DFT results

Al2NbRu3 (space group P4/mmm); DFT (PBEsol); E_form: -0.59 eV atom⁻¹
AuCd (space group P63/mmc), on the lattice of AuSn; DFT (PBEsol); room-temperature resistivity: 6.3 uOhm cm
KLiSe (space group P4/nmm); DFT (PBEsol); V/N: 23.8 Å³/atom [measured: volume 24.62 Å³/atom (diffraction)]
ordered Zn0.75Cd0.25Se (space group Cm); Stillinger-Weber (force field); V/N: 23.9 Å³/atom
NbP (space group I4_1md); PET-OMAD-S (machine-learned potential); V/N: 15.6 Å³/atom
ZrTi2N3 (space group P-3m1); DFT (r2SCAN); V/N: 10.3 Å³/atom
NiAl (space group P-6m2); DFT (r2SCAN); N(E) within ~0.2 eV of EF: 0.359 states/eV per atom; mean Fermi velocity ⟨vF⟩: 6.477 10⁵ m/s; direction-averaged Drude plasma frequency: 6.263 eV; ab-plane unscreened plasma frequency: 4.889 eV; intraband plasma frequency ωp (E ∥ c): 8.358 eV; (ρλ)_avg over directions: 10.16 10⁻¹⁶ Ω m²
ordered GaSe0.5S0.5 (space group R3m); PBEsol+D3(BJ); E_form: -0.62 eV atom⁻¹
CdZn2Se2Te (space group P3m1); DFT (PBE); lowest Γ-point phonon frequency excluding acoustic modes (imaginary reported as negative): 34.71 cm-1
wurtzite SiC, at p = 2 GPa; DFT (PBEsol); calculated min. direct gap: 3.876 eV [measured: SiC (3C, F-43m) at ambient pressure: smallest direct gap 5.8 eV (X5v-X1c critical point transition, assigned with band calculation, reflectivity)]
Ag3Pd (space group Pm-3m); DFT (PBE); N(E) within ~0.4 eV of EF: 0.291 states/eV per atom; mixing energy relative to Ag and Pd in the Fm-3m structure: -56.77 meV/atom
MgNiAs (space group F-43m); DFT (PBEsol); theoretical density: 5.601 g/cm³; average nearest-neighbor distance ⟨dNN⟩: 2.477 Å; lattice constant a: 5.721 Å; ⟨d⟩ from the As site to its 4 NNs: 2.477 Å
scheelite-type SrMoO4 (space group I4_1/a); DFT (PBEsol); E_form: -2.64 eV atom⁻¹ [measured: formation enthalpy -1549 kJ/mol (298 K, Kubaschewski's thermochemical tables)]
Cu3Al2InO6 (space group C2/m); PET-OMAD-S (machine-learned potential); V/N: 11.1 Å³/atom
HfTaC2 (space group P4/mmm), 1/1 superlattice; DFT (r2SCAN); (ρλ)_avg over directions: 9.836 10⁻¹⁶ Ω m²; in-plane ρ0 × λ (⊥ c): 10.22 10⁻¹⁶ Ω m²; ρλ along the c-axis: 9.152 10⁻¹⁶ Ω m²; Poisson's ratio (Hill): 0.201; longitudinal sound speed in the polycrystalline material: 6.538 km s⁻¹; transverse elastic wave velocity in the polycrystal: 4.002 km s⁻¹
CsCl-type IrAl, at p = 2.5 GPa; DFT (PBEsol); mean Fermi velocity ⟨vF⟩: 4.678 10⁵ m/s; GH: 105.0 GPa; VRH-averaged elastic modulus E: 277.8 GPa; stiffness matrix element C11: 347.7 GPa; stiffness matrix element C12: 217.6 GPa; stiffness matrix element C44: 144.8 GPa
rock-salt ZrC, +3% uniaxial strain parallel to [110]; DFT (PBE); V/N: 13.4 Å³/atom [measured: unstrained ZrC (Fm-3m): volume 12.98 Å³/atom (298 K, diffraction)]
AlBNP (space group P3m1), at p = 2 GPa; DFT (PBEsol); calculated energy gap: 1.07 eV
TiSiC2 (space group P-4m2); MACE-MPA-0 (machine-learned potential); V/N: 11.8 Å³/atom
SrSn2P2 (space group P-3m1); PET-OMat-S (machine-learned potential); lowest Γ-point phonon frequency excluding acoustic modes (imaginary reported as negative): 73.57 cm-1
AlB2-type TaB2 (space group P6/mmm); PET-OMat-S (machine-learned potential); bulk modulus K: 292 GPa [measured: bulk modulus 336.3 GPa (AlB2-type hexagonal, powder, equation of state from high-pressure X-ray diffraction)]
bromellite (BeO); DFT (PBEsol); lattice constant a: 2.689 Å; unit-cell edge length c: 4.366 Å; theoretical density: 3.039 g/cm³; average nearest-neighbor distance ⟨dNN⟩: 1.642 Å [measured: a = 2.698 Å, density 3 g/cm³ (alpha, hexagonal)]
TiSe2 (space group Pbcn); DFT (LDA) (remark: doubtful: it includes the strain energy of another functional's geometry); E_form: -1.04 eV atom⁻¹
LaAl4 (space group I4/mmm), constrained to the SrAl4 lattice; DFT (PBEsol); room-temperature resistivity: 25.8 uOhm cm